- ScReB4 (space group Cmmm): DFT (r2SCAN) formation energy -0.6 eV per atom
- tetragonal LuCd2In (space group P4/mmm): DFT-PBEsol formation energy -0.3 eV per atom
- orthorhombic BaPt (space group Cmcm): r²SCAN+rVV10 formation energy -0.8 eV per atom
- trigonal Li2NiF6 (space group P-31m): r²SCAN+U formation energy -2.3 eV per atom
- tetragonal KCu2S2 (space group I4/mmm): DFT-PBEsol formation energy -0.6 eV per atom
- cubic Ba2HgMoO6 (space group Fm-3m): hybrid DFT (HSE06) formation energy -2.1 eV per atom
- monoclinic Sr3Mn4Hg2P6 (space group C2/m): r²SCAN+rVV10 formation energy -0.8 eV per atom
- BiTeI (space group P3m1): r²SCAN+rVV10 formation energy -0.4 eV per atom; vs experimental value: formation enthalpy = -82.58 kJ/mol (298 K, EMF data of Aliev and Babanly 2008)
- Li3ScSb2 (space group P-3m1): DFT (r2SCAN) formation energy -0.9 eV per atom
- hexagonal Li3Cl (space group P6_3/m): DFT (r2SCAN) formation energy -0.7 eV per atom
- hexagonal Nb2PN (space group P-6m2): r²SCAN+rVV10 formation energy -1.1 eV per atom
- hexagonal LaBr3 (space group P63/m): r²SCAN+rVV10 formation energy -2.3 eV per atom; vs experimental value: formation enthalpy = -218.7 kcal/mol, or -2.371 eV/atom